Simulation summary

Calculations on BeNiHfS4 (P4122, tetragonal) with r²SCAN+rVV10 yield an E_f of -1.2 eV per atom.
Calculations on Fe11Ni9Si12 (Amm2, orthorhombic) with PBEsol yield a maximum local magnetic moment of 1.72 μ_B, a μ_0M of 0.00 T, an absolute value of the spin polarization at E_F of 0.00 % and a ferromagnetic stabilization energy relative to the lowest competing magnetic order of -26 meV per magnetic atom.
With r2SCAN, we obtain for BaCu5As3 (Cmcm, orthorhombic) a rigidity modulus of 38 GPa and a modulus of elasticity of 100 GPa.
Calculations on CsK4BaMg8Ga8(NO)F48·2H2O (P1) with HSE06 yield a calculated minimum vertical gap between the valence and conduction bands of 2.72 eV and a bandgap calculated with spin–orbit coupling (SOC) of 2.72 eV.
With PBEsol, we obtain for Ti2MnAl5 (P4/mmm, tetragonal) a net spin moment of 0.0 μB per atom.
Calculations on FeScRuO5 (P-1) with r²SCAN+U yield a maximum local magnetic moment of 3.75 μ_B, a μ_0M of 0.00 T and a ferromagnetic stabilization energy relative to the lowest competing magnetic order of -128 meV per magnetic atom.
Calculations on Zr2TiO6 (C2/c, monoclinic) with r2SCAN yield a K_0 of 189 GPa.
Calculations on Cu2Ge2O5 (P2/m, monoclinic) with r2SCAN yield an E_f of -1.3 eV per atom.
With r2SCAN, we obtain for CaLaO2 (Fd-3m) a volume per atom of 15 Å^3/atom.
Calculations on Sm16AsS15 (Im-3m, cubic) with r2SCAN yield an E_f of -2.3 eV per atom.
Calculations on Sr2YSnN3 (P-4m2, tetragonal) with r2SCAN yield a volume per atom of 19 Å^3/atom.
With r²SCAN+rVV10, we obtain for Nb3P4 (C2) a volume per atom of 18 Å^3/atom.
Calculations on Al2SnAs2 (Amm2) with r²SCAN+rVV10 yield a crystal density of 4.42 g cm⁻³, an energy above the convex hull of competing phases of 42 meV per atom, a crystal binding energy relative to isolated atoms of 3.86 eV per atom and a DOS at E_F of 0.09 per eV per atom.
With r2SCAN, we obtain for the (100) surface of Fe2Co4AlGe (Amm2) a surface energy γ of 2.3 J/m2.
With r2SCAN, we obtain for the (100) surface of CrRu4Ga3 (I4/mmm) a surface energy γ of 2.0 J/m2.
Calculations on Bi2CuO6 (P21/c) with r2SCAN yield a volume per atom of 13 Å^3/atom.
Experiment gives BeAl2O4 (Pnma) a volume of 8.16 Å³/atom (diffraction). Calculations on BeAl2O4 (P-3m1, trigonal) with r2SCAN yield a volume per atom of 8 Å^3/atom.
With r²SCAN+rVV10, we obtain for WSbO5 (P1, triclinic) a volume per atom of 12 Å^3/atom.
Calculations on Na2HgZnBr4 (I-42m, tetragonal) with GW (G0W0@HSE06) yield a calculated electronic band gap of 5.4 eV.
With G0W0@r²SCAN, we obtain for CsAg(NO3)F (P-6m2, hexagonal) a minimum direct gap from r²SCAN-based G₀W₀ of 5.79 eV and a lowest direct bandgap relative to the fundamental bandgap (one-shot GW from r2SCAN) of 0.73 eV.
With r2SCAN, we obtain for Cu2AuGe (Pmma, orthorhombic) a crystal density of 10.41 g cm⁻³, an energy above the convex hull of competing phases of 37 meV per atom, a crystal binding energy relative to isolated atoms of 3.77 eV per atom and a DOS at E_F of 0.23 per eV per atom.
With r2SCAN, we obtain for LiMnTe2 (Pnnm) a calculated electronic band gap of 0.0 eV.
With r2SCAN, we obtain for Zn3Ti2N4 (Cm, monoclinic) a volume per atom of 12 Å^3/atom.
Calculations on Sc9B (P6322, hexagonal) with r2SCAN yield a maximum local magnetic moment of 0.52 μ_B, a μ_0M of 0.30 T and an absolute value of the spin polarization at E_F of 76 %.
With r²SCAN+rVV10, we obtain for SiTe2Se2 (R-3m, rhombohedral) a volume per atom of 27 Å^3/atom.
With r2SCAN, we obtain for BaCr2Te4 (R-3m) an E_f of -0.7 eV per atom.
With r2SCAN, we obtain for the (101) surface of Sc3Nb2Fe8Zn2 (I-4) a surface energy γ of 2.0 J/m2.
With r²SCAN+U, we obtain for Cu7Co17O32 (P-4m2, tetragonal) a crystal density of 6.28 g cm⁻³ and an energy above the convex hull of competing phases of 5 meV per atom.
With r²SCAN+U, we obtain for BiNiO3 (R3) a net spin moment of 0.0 μB per atom.
Calculations on Zr6RuO (P-1, triclinic) with r2SCAN yield a rigidity modulus of 65 GPa and a modulus of elasticity of 168 GPa.
Calculations on MoH2F8 (P1, triclinic) with r²SCAN+rVV10 yield an E_f of -2.3 eV per atom.
With r2SCAN, we obtain for Fe3Se2S (Pmmn, orthorhombic) a net spin moment of 0.0 μB per atom.